Simulation summary

| crystal | space group | observed | method | remark | result |
|---|---|---|---|---|---|
| monoclinic WO3 | P21/c | a = 7.297, b = 7.528, c = 7.68 Å (monoclinic, powder, P21/n setting, XRD Rietveld refinement, on the paper's own axes) | r2SCAN+D3 | D3 may have made this false | lattice parameter a 7.305 Å; lattice parameter b 7.479 Å; c 10.482 Å; β angle 133.03 ° |
| monoclinic zinc diarsenide | - | formation enthalpy -7.6 kcal/mol (298 K) | r2SCAN0 | - | ΔE_f -0.28 eV/atom |
| NiCeC2 | Amm2 | - | PBE0 | - | ΔE_f -0.34 eV/atom |
| wurtzite-stannite CdLi2GeS4 | - | a = 7.737, b = 6.85, c = 6.369 Å (single crystal, 295 K, single-crystal X-ray diffraction, on the paper's own axes) | HSE06 | - | lattice parameter b 6.888 Å; c 6.396 Å |